First-principles data

HISS gives the (001) surface of ZrTiGe (I4/mmm) (7.4 Å film) a calculated band gap of 0.00 eV.
r2SCAN+rVV10 predicts that a (1 1 0)-oriented α-PbO2-type O2Ti surface (10.5 Å thick film) has a calculated band gap of 3.04 eV. Measurements on O2Ti (Pbcn) find a band gap of 3.18 eV (powder, nanostructure, valence-loss EELS and UV-VIS diffuse reflectance).